DFT results

* PbFBr (No. 63), started as P21/m: HSE06 calculated Eg^dir 3.782 eV
* Sn2Te3 (P1): LDA calculated Eg^dir 0.512 eV
* Mg2CdZnO4 (Cmmm): r2SCAN calculated Eg^dir 1.598 eV
* silver aluminum diselenide (AgAlSe2) (No. 156): HSE06 calculated Eg^dir 2.038 eV, reciprocal of the direction-averaged inverse hole effective mass 0.496 mₑ; vs experimental value: AgAlSe2 (I-42d): band gap = 2.55 eV
* Ga4ScY3O12 (No. 6), on the lattice of Y3ScAl4O12: r2SCANh calculated Eg^dir 6.659 eV
* HgTi2Br4 (No. 12): HSE12s calculated Eg^dir 0.563 eV
* GaAlIn2Se4 (No. 1), +1.6% biaxial strain in the (010) plane, other dimensions held: HSE06 calculated Eg^dir 1.453 eV
* PtSTe (No. 216): HSE06 calculated Eg^dir 1.438 eV, Hill shear modulus 26.16 GPa, VRH Young's modulus 67.01 GPa, elastic stiffness coefficient c11 75.57 GPa, elastic stiffness coefficient c12 38.67 GPa, elastic stiffness coefficient c44 33.05 GPa
* Li2TeS4 (No. 121): r2SCAN+rVV10 calculated Eg^dir 2.059 eV
* NiCa4O6 (No. 167): HSE06 calculated Eg^dir 2.913 eV
* phosphonium bromide (PH4Br) (No. 129): HSE06+D3 calculated Eg^dir 5.471 eV, reciprocal of the direction-averaged inverse hole effective mass 2.173 mₑ
* LiNbO2 (P63/mmc), -1.2% uniaxial strain along [11-20]: HSE06 calculated Eg^dir 2.379 eV, reciprocal of the direction-averaged inverse hole effective mass 0.640 mₑ, strain energy Es 2.044 meV/atom, uniaxial stress σ (positive in tension) -5.381 GPa
* Ga2CaSiO6 (No. 9): HSEsol calculated Eg^dir 5.171 eV
* C16H12N8Se2 (No. 2): r2SCAN+D3(BJ)-ATM calculated Eg^dir 2.115 eV
* V2Ag3LiK2O8 (No. 81), +2% biaxial strain in the (001) plane: GW (G0W0@r2SCAN) calculated Eg^dir 3.345 eV
* Al3Ga3P4Sb2 (No. 156): r2SCAN calculated Eg^dir 0.285 eV
* Y2SeO6 (No. 121): GW (G0W0@r2SCAN) calculated Eg^dir 6.697 eV
* β-SnS (Cmcm), +2% biaxial strain in the (010) plane, other dimensions held: HSE06 calculated Eg^dir 1.305 eV, reciprocal of the direction-averaged inverse hole effective mass 0.157 mₑ; vs experimental value: unstrained SnS (orthorhombic, Pnma): hole mass = 0.95 m_e (density-of-states); unstrained SnS (α, orthorhombic): smallest direct gap = 1.3 eV
* B7As3Sb4 (No. 146), -1.2% biaxial strain in the (0001) plane: PBEsol calculated Eg^dir 1.704 eV
* BaZrPbO5 (C2/c), +1% biaxial strain in the (100) plane: vdW-DF-C09 calculated Eg^dir 1.217 eV
* Ag2GeSiTe4 (No. 42): HSE12s calculated Eg^dir 0.620 eV
* C2H12N12O4 (C2/c): DD-r2SCANH calculated Eg^dir 5.104 eV
* Mg4KPAs2 (No. 123), at 4 GPa: TASK calculated Eg^dir 1.792 eV
* AgCsS3 (No. 15), +1% biaxial strain in the (001) plane: PBEsol calculated Eg^dir 1.443 eV
* MgTiO3 (P4mm): PBE0 calculated Eg^dir 5.677 eV; vs experimental value: MgTiO3 (geikielite, R-3): band gap = 3.7 eV
* AlGaInSb3 (No. 8), -1.5% uniaxial strain along [001]: MS-PBEl calculated Eg^dir 0.501 eV
* C12O12Ru4S4 (No. 217), at 1.5 GPa: GW (G0W0@PBE) calculated Eg^dir 4.266 eV
* C4H6AuF6N2P (No. 205): HISS+SOC calculated Eg^dir 6.033 eV
* Zn2CdMgO4 (No. 6), +2% biaxial strain in the (010) plane: HSE06@PBE calculated Eg^dir 2.307 eV
* ScSeTe (No. 2): QSGW calculated Eg^dir 1.725 eV
* CN6O (Pnma), +2.25% biaxial strain in the (001) plane, other dimensions held: LDA calculated Eg^dir 3.522 eV
* α-silver gallate (No. 166): MS2 calculated Eg^dir 2.025 eV; vs experimental value: AgGaO2 (β, cristobalite structure, Pna21): band gap = 2.18 eV